First-principles data

[r2SCAN] AlHfTi6 (P-6m2): atomic volume = 17.7 Å^3/atom
[LDA] Au4ZrMg2Ge (P4/mmm): atomic volume = 17.3 Å^3/atom
[SevenNet-0 (machine-learned potential)] CdLiCs2F6 (I4/mmm): atomic volume = 17.7 Å^3/atom
[r2SCAN] hexagonal CdSe, +2% biaxial strain in the (10-10) plane: atomic volume = 29.4 Å^3/atom; vs experimental value: unstrained CdSe (P63mc): volume 28.05 Å³/atom (diffraction)
[rVV10] MoO2I2 (C2/c), at 6 GPa: atomic volume = 22.6 Å^3/atom
[Tersoff (force field)] bct Si (I4/mmm), at 2 GPa: atomic volume = 20.8 Å^3/atom; vs experimental value: Si (Fd-3m) at ambient pressure: volume 20.02 Å³/atom (diffraction)
[vdW-DF] Mg2CaTe3 (Immm): atomic volume = 30.3 Å^3/atom
[r2SCAN] Pb3Mn2Se2Te3 (R3m) (remark: not the ground state): atomic volume = 28.6 Å^3/atom
[r²SCAN+D3(BJ)] NbO2 (R3m): atomic volume = 12.3 Å^3/atom; vs experimental value: NbO2 (I41/a): volume 11.68 Å³/atom (diffraction)
[HISS+SOC] W3Ta2Hf (Cmm2): atomic volume = 17.4 Å^3/atom
[r²SCAN+rVV10] Ti2Rh2Co3Ni (Fmmm): atomic volume = 12.0 Å^3/atom
[HSEsol] anti-B-sesquioxide-type Mg3N2: atomic volume = 11.3 Å^3/atom
[LDA] NbIrTiAl (F-43m) (remark: not the ground state; doubtful): atomic volume = 15.0 Å^3/atom
[MACE-MPA-0 (machine-learned potential)] CuTi2 (I4/mmm): atomic volume = 15.3 Å^3/atom
[WC] HfCu2As2 (P-3m1): atomic volume = 16.9 Å^3/atom
[PBEsol] Cd2RbBO3Cl2 (R32): atomic volume = 25.0 Å^3/atom
[optB88-vdW] Zn2Au2LaBa (P-3m1): atomic volume = 25.8 Å^3/atom
[HSE06] CoNb2 (I4/mcm), +3% biaxial strain in the (110) plane: atomic volume = 15.4 Å^3/atom
[r2SCAN] BaO (P6_3/mmc): atomic volume = 24.9 Å^3/atom
[PBEsol] ZnCd3O4 (Pm-3m): atomic volume = 12.2 Å^3/atom
[PET-OMAD-S (machine-learned potential)] LaBaSi2 (Cmcm): atomic volume = 27.8 Å^3/atom
[GFN1-xTB (tight binding)] ordered AlP0.8Sb0.2 (I-4): atomic volume = 21.9 Å^3/atom
[SevenNet-0 (machine-learned potential)] Ba3P2Se8 (R-3m): atomic volume = 30.5 Å^3/atom
[PET-OMAD-S (machine-learned potential)] CuInSn (F-43m): atomic volume = 21.0 Å^3/atom
[r2SCAN] GeSi5 (Imm2): atomic volume = 20.5 Å^3/atom
[WC] AlGa5P4As2 (P3m1), +2% uniaxial strain along [11-20]: atomic volume = 21.8 Å^3/atom
[rSCAN] half-Heusler IrTaGe, +2% biaxial strain in the (110) plane: atomic volume = 18.2 Å^3/atom
[HSE06] Sn2CSi (R3m): atomic volume = 19.4 Å^3/atom
[r2SCAN] Al7P4Sb3 (R3m): atomic volume = 24.1 Å^3/atom
[r²SCAN+D3(BJ)] Pt3TeSSe4 (P3m1), +1% biaxial strain in the (0001) plane: atomic volume = 21.1 Å^3/atom
[MACE-MPA-0 (machine-learned potential)] ordered In0.75Al0.25As0.25Sb0.75 (R3m): atomic volume = 32.9 Å^3/atom
[PET-MAD-S 1.6 (machine-learned potential)] ZnIrLa (P-6m2), +2.4% uniaxial strain along [1-100]: atomic volume = 21.8 Å^3/atom